Simulation summary

We ran r²SCAN+D4 on chalcopyrite CuGaSe2 (I-42d) (+1% biaxial strain in the (100) plane) and found that its atomic volume is 21.7 Å^3/atom. In the lab, unstrained CuGaSe2 (I-42d) shows a volume of 21.76 Å³/atom (293 K, diffraction).